Benchmark for beta-Tm2Si2O7

Density. In the lab it is 5.91 g/cm³ (type C (monoclinic), powder, X-ray density) and 5.82 g/cm³ (type C (monoclinic), powder, 293 K, pycnometer). Calculations give 6.12 g/cm³ with r2SCAN+rVV10, 5.91 g/cm³ with DFT (PBE), 6.08 g/cm³ with DFT (r2SCAN) and 6.07 g/cm³ with hybrid DFT (HSE06).

Volume. In the lab it is 12.69 Å³/atom (293 K, diffraction). Calculations give 12.56 Å³/atom with DFT (r2SCAN), 12.48 Å³/atom with r2SCAN+rVV10, 12.59 Å³/atom with hybrid DFT (HSE06) and 12.92 Å³/atom with DFT (PBE).